First-principles data

1. 3R-molybdenum diselenide in R3m, No. 160, uniaxial strain ∥ [0001]: -2%: HSE12 theoretical smallest direct gap 2.167 eV; vs lab value: unstrained MoSe2 (P63/mmc): smallest direct gap 1.47 eV (single crystal, optical absorption)
2. Ga2Se2Te in P1, No. 1, +2.4% biaxial strain in (001), no Poisson relaxation: r²SCAN mean NN distance 2.443 angstrom, minimum distance from Se to its nearest neighbors 2.356 angstrom, longest Se bond length in the first coordination shell 2.507 angstrom
3. Hf2Se4Te2V in P3m1, No. 156: r2SCAN+D3(BJ) DOS within ~0.2 eV of EF 0.175 states/eV per atom, spin polarisation of the electronic states near the Fermi level 5.31 %, largest atomic spin magnetic moment 1.266 μ_B
4. D019 InTi3 in P63/mmc, No. 194, biaxially strained by -0.5% in the (0001) plane: r²SCAN unit-cell parameter a 5.873 angstrom, c lattice constant 4.788 angstrom, calculated density 6.001 g/cm^3, mean NN distance 2.925 angstrom, minimum distance from Ti to its nearest neighbors 2.921 angstrom, longest Ti bond length in the first coordination shell 2.952 angstrom; vs lab value: unstrained InTi3 (D0_19 (Ni3Sn type), P63/mmc): a = 5.92 Å (298 K, X-ray diffraction)
5. FeInSc3 in Pm-3m, No. 221, with the lattice vectors of La3FeIn: GGA-PBEsol DOS within ~0.2 eV of EF 1.139 states/eV per atom, largest atomic spin magnetic moment 0.000 μ_B
6. xenon tetrafluoride in I4/m, No. 87, applied [001]–[110] shear of +1.5%: HSE06+BSE binding energy of the first direct exciton 3.496 eV, EX (lowest bright state) 3.581 eV
7. Cl2Po in P4/mmm, No. 123, relaxed from P4/mmm: GGA-PBEsol mean atomic volume 27.1 Å³/atom; vs lab value: Cl2Po (Pmmm): volume 23.77 Å³/atom (diffraction)
8. Ca4MgO6Sr in C2/m, No. 12: MS2 theoretical smallest direct gap 4.434 eV
9. AsGa2P in Cm, No. 8, biaxially strained by +1% in the (010) plane: r²SCAN mean atomic volume 21.8 Å³/atom
10. InLaNi2 in Pmma, No. 51: GGA-PBEsol mean atomic volume 18.7 Å³/atom
11. iron trigallide in P42/mnm, No. 136: rSCAN theoretical smallest direct gap 0.868 eV
12. CuNi2In in I-4m2: rMS-RPBEl DOS within ~0.2 eV of EF 0.588 states/eV per atom, average vF 4.823 10⁵ m/s
13. Ir4SnZn3 in I4/mmm, No. 139: r2SCAN+rVV10 mean atomic volume 14.2 Å³/atom
14. Al2In3P5 in P4/mmm, No. 123: r²SCAN DOS within ~0.2 eV of EF 0.305 states/eV per atom
15. SrAgAl3Ga3 in P4mm, -0.5% biaxial strain in the (100) plane: GGA-PBEsol (remark: doubtful) DOS within ~0.2 eV of EF 0.245 states/eV per atom
16. D03 triiron aluminide, uniaxial strain ∥ [111]: -1.2%: PBEsol+SOC magnetization M 1.43 Bohr magnetons per atom; vs lab value: unstrained Fe3Al (Fm-3m): saturation moment per atom 1.3 μB